Calculations on ordered K$_{0.4}$Na$_{0.6}$I in I4/mmm with DFT-PBEsol (remark: without LO-TO splitting) yield an ω$_{max}$(Γ) of 163 cm^-1.

With PET-MAD-S 1.6 (machine-learned potential), we obtain for Hg3S2Se in I-4m2 (on the lattice of Cd3S2Se) a bulk modulus of 60 GPa.

Calculations on Sn$_2$ScKO$_6$ in Amm2 (at 8 GPa) with DFT-r2SCAN yield an a-axis lattice constant of 7.944 Å, a b-axis lattice constant of 5.551 Å, a cell length c of 5.727 Å, a ρ$_{calc}$ of 5.490 g/cc, a mean nearest-neighbor separation of 2.070 Å and a shortest Sc–neighbor distance in the first coordination shell of 2.030 Å.

Calculations on ReMo$_2$NbS$_8$ in P3m1 with DFT (LDA) yield a N(E) within ~0.4 eV of E$_F$ of 0.391 states/eV per atom.

With DFT-PBEsol, we obtain for SnPd$_2$Ag in F$\bar{4}$3m a N(E) within ~0.2 eV of E$_F$ of 0.386 states/eV per atom and an average Fermi velocity of 9.409 10⁵ m/s.

Calculations on ScTlSSe in R3m with DFT-PBEsol (remark: without LO-TO splitting) yield an ω$_{max}$(Γ) of 291 cm^-1.

With DFT-PBEsol, we obtain for ordered AlTa$_{0.5}$Nb$_{0.5}$O$_4$ in Cm (+3% uniaxial strain along [100], other dimensions held) a strain energy of 7.414 meV atom⁻¹ and a uniaxial stress σ (positive in tension) of 6.687 GPa.

Calculations on HgBe$_3$O$_4$ in Amm2 with DFT-PBE yield a m$_h$* (harmonic average over directions) of 1.080 m_e.

Calculations on Mo3NbC3Si in Immm (on the lattice of Ta3NbC3Si) with DFT-PBE yield a N(E) within ~0.2 eV of E$_F$ of 0.814 states/eV per atom.

Calculations on ordered In$_{0.5}$Ga$_{0.5}$S in P4/mmm with DFT-PBEsol (remark: doubtful) yield an average Fermi velocity of 8.099 10⁵ m/s.

With DFT-HSE06, we obtain for Mg$_2$PI in P3m1 a calculated energy band gap of 2.73 eV.

Calculations on Fe$_3$ScO$_6$ in R3 with CHGNet 0.3.0 (machine-learned potential) yield a bulk modulus of 138 GPa.

When unstrained ZrO2 (tetragonal, P42/nmc) is measured, the band gap is 5.8 eV. With HSE06@PBE, we obtain for zirconia in P4$_2$/nmc (+3% shear strain between [001] and [100]) a calculated energy band gap of 6.07 eV.

In the lab, unstrained GaP (F-43m) shows a hole mass of 0.6 m_e (single value). With PBEsol+D3, we obtain for 3C-gallium phosphide (+2.4% biaxial strain in the (001) plane) a m$_h$* (harmonic average over directions) of 0.169 m_e.

Calculations on ordered CuIn$_{0.5}$Al$_{0.5}$O$_2$ in Imm2 (-3% biaxial strain in the (100) plane) with DFT-PBEsol yield a strain energy of 25.90 meV atom⁻¹ and a mean biaxial stress (tension positive) of -11.78 GPa.

Calculations on BaLiP in P$\bar{6}$2m (+2.4% biaxial strain in the (0001) plane) with DFT-PBEsol (remark: doubtful) yield a mean clamped-ion dielectric constant of 9.130.

Experimentally, BiSbO4 (C2/c) at ambient pressure has a volume of 12.86 Å³/atom (293 K, diffraction). Calculations on bismuth antimonate in P$\bar{4}$m2 (at 15 GPa) with PET-OMAD-S (machine-learned potential) yield an average volume per atom of 11.6 Å^3/atom.

With DFT-r2SCAN, we obtain for PbFe$_2$BaO$_6$ in P4/mmm (remark: doubtful) a N(E) within ~0.2 eV of E$_F$ of 0.174 states/eV per atom and a spin polarisation near the Fermi level of 26.52 %.

With DFT (LDA), we obtain for ordered Ta$_{0.5}$Nb$_{1.5}$CN in Cm an a-axis lattice constant of 10.74 Å, a b-axis lattice constant of 3.607 Å, a cell length c of 6.305 Å, a ρ$_{calc}$ of 8.582 g/cc, a mean nearest-neighbor separation of 2.078 Å and a β angle of the conventional unit cell of 125.8 deg.

Experiment gives YMnO3 (hexagonal, P63cm) a saturation moment per atom of 0.04 μB (in a saturating field, average per Mn over oxygen-deficient strained film on Al2O3 with coexisting ferromagnetic and antiferromagnetic regions, SQUID magnetometry). Calculations on paraelectric hexagonal yttrium manganite (spins alternating (0001) planes) with DFT-PBEsol yield a magnetization M of 0.00 Bohr magnetons per atom.

In experiments on Co2Zr (Fd-3m), the density is 8.46 g/cm³ and a = 6.935 Å (MgCu2 type). With DFT-PBEsol, we obtain for Co$_2$Zr in Fd$\bar{3}$m a ρ$_{calc}$ of 8.800 g/cc, a mean nearest-neighbor separation of 2.546 Å, an a-axis lattice constant of 6.809 Å and an average distance from the Co site to its 6 nearest neighbors of 2.407 Å.

When BN (hexagonal (layered), P63/mmc) is measured, the smallest direct gap is 6.42 eV (film, 300 K, photocurrent excitation spectroscopy). With HSE06@PBE, we obtain for BN in P-6m2 (at 1.5 GPa) a calculated smallest valence-to-conduction band gap at the same k-point of 5.740 eV.

Calculations on Ge3SiO8 in R-3 (+0.8% uniaxial strain along [1-100]) with rigid-ion Morse (force field) yield an average volume per atom of 8.7 Å^3/atom.

Experiment gives unstrained SrTiO3 (Pm-3m) a volume of 11.91 Å³/atom (diffraction). With DFT-r2SCAN, we obtain for cubic strontium titanate (-1% uniaxial strain along [001]) an average volume per atom of 11.9 Å^3/atom.